{"formula": "CdO3Zn2", "sg": "No. 9", "xc": "r²SCAN", "temperature coefficient of the conduction band edge at 300 K (fixed lattice) [meV/K]": -0.07, "zero-point shift ΔE_CBM excluding lattice expansion [meV]": -47, "phonon-induced CBM shift at T = 300 K in a fixed cell [meV]": -58}
{"formula": "ordered Mg0.5Cd0.5Te", "sg": "No. 122", "xc": "r2SCAN+rVV10", "remark": "without LO-TO splitting", "highest Γ-point phonon frequency [cm-1]": 263}
{"formula": "BaGa2H2", "sg": "No. 164", "xc": "r²SCAN", "vibrational free energy F_vib at T = 50 K [meV atom⁻¹]": 88, "vibrational free energy F_vib at T = 100 K [meV atom⁻¹]": 85, "vibrational free energy F_vib at T = 200 K [meV atom⁻¹]": 70, "vibrational free energy F_vib at T = 298 K [meV atom⁻¹]": 47, "vibrational free energy F_vib at T = 600 K [meV atom⁻¹]": -54, "vibrational free energy F_vib at T = 1000 K [meV atom⁻¹]": -238}
{"formula": "Bi2IO4Sm", "sg": "No. 123", "xc": "r²SCAN", "per-axis rms displacement of Sm atoms from equilibrium at 0 K [Å]": 0.032, "per-axis rms displacement of Bi atoms from equilibrium at 0 K [Å]": 0.030, "per-axis rms displacement of O atoms from equilibrium at 0 K [Å]": 0.057, "per-axis rms displacement of I atoms from equilibrium at 0 K [Å]": 0.045}
{"formula": "cubic N4Si3", "case": "at 600 kelvin", "xc": "r²SCAN", "median mean free path of heat-carrying phonons [nm]": 60, "median heat-carrier speed [km/s]": 8.1, "median heat-carrier lifetime [ps]": 5.8}
{"formula": "Co2Ge2Y", "sg": "No. 139", "xc": "r²SCAN", "percent expansion of the a axis for 1% volume expansion": 0.36, "Δc/c (%) per 1% ΔV/V": 0.28}
{"formula": "InO3Si", "sg": "No. 162", "xc": "r²SCAN", "per-axis rms displacement of In atoms from equilibrium at 0 K [Å]": 0.034, "per-axis rms displacement of Si atoms from equilibrium at 0 K [Å]": 0.040, "per-axis rms displacement of O atoms from equilibrium at 0 K [Å]": 0.050}
{"formula": "GeN2Sr", "sg": "No. 15", "case": "at 300 kelvin", "xc": "r²SCAN", "cubic-to-harmonic force ratio in percent at classical thermal displacements": 14, "percentage contribution of four-phonon processes to the scattering of heat-carrying phonons": 17, "off-diagonal contribution to lattice thermal conductivity in percent": 13}
{"formula": "B2DyOs", "sg": "No. 62", "xc": "r²SCAN", "electron–phonon coupling constant λ": 0.61, "percentage of the electron-phonon coupling constant λ from the three lowest branches [%]": 10, "Tc (superconducting, no 4f moments) [K]": 3.8, "Tc (anisotropic gap, no 4f moments) [K]": 4.0, "Tc (McMillan, no 4f moments) [K]": 4.6, "Allen–Dynes Tc neglecting 4f magnetic moments [K]": 4.7}
{"formula": "YAG (Al5O12Y3)", "sg": "No. 230", "xc": "r²SCAN", "electron–LO-phonon coupling constant αe": 2.92, "conduction-band polaron binding energy [meV]": 235, "effective mass of the electron polaron [m_e]": 2.0, "hole Fröhlich coupling constant": 4.18, "hole-polaron binding energy Eb [meV]": 344, "polaron-renormalised hole mass [m_e]": 7.1}
{"formula": "F6SrVZn", "sg": "No. 149", "xc": "r2SCAN+U", "first moment of the normalized strontium partial phonon density of states [cm-1]": 137, "first moment of the normalized zinc partial phonon density of states [cm-1]": 190, "first moment of the normalized vanadium partial phonon density of states [cm-1]": 265, "first moment of the normalized fluorine partial phonon density of states [cm-1]": 272}
{"formula": "SrB2Se6", "sg": "Cmc21", "xc": "r²SCAN", "temperature coefficient of the conduction band edge at 300 K (fixed lattice) [meV/K]": -0.54, "zero-point shift ΔE_CBM excluding lattice expansion [meV]": -88, "phonon-induced CBM shift at T = 300 K in a fixed cell [meV]": -204}
{"formula": "Cu2ZnIn2S5", "sg": "Cm", "case": "at 300 K", "xc": "r²SCAN", "κL along a [W/m-K]": 7.8, "phonon thermal conductivity along b [W/m-K]": 8.9, "lattice part of the thermal conductivity along c [W/m-K]": 7.7}
{"formula": "La4MnOSe6", "sg": "No. 186", "case": "at 300 kelvin", "xc": "r²SCAN", "frequency below which phonons contribute 50% of κL in 100 nm grains [cm-1]": 38, "frequency below which phonons contribute 90% of κL in 100 nm grains [cm-1]": 146}
{"formula": "LaO6Y3", "sg": "No. 5", "xc": "r²SCAN", "ferroelectric switching barrier (upper bound) [meV atom⁻¹]": 166, "upper bound to the double-well depth of the polar distortion [meV atom⁻¹]": 153, "upper bound on the theoretical polarization switching field [MV/cm]": 15433, "total-energy difference E(nonpolar reference) − E(polar) [meV atom⁻¹]": 153}
{"formula": "rhombohedral LaAlO3", "sg": "R-3c", "xc": "r²SCAN", "rate of change of the top mode's frequency with pressure [cm-1/GPa]": 5.8, "−∂ln ν/∂ln V for the topmost phonon mode": 1.53, "minimum mode Grüneisen parameter γ_min (ω ≥ 50 cm-1)": -4.3, "K [GPa]": 201, "measured": "bulk modulus = 177 GPa (rhombohedral perovskite, XRD)"}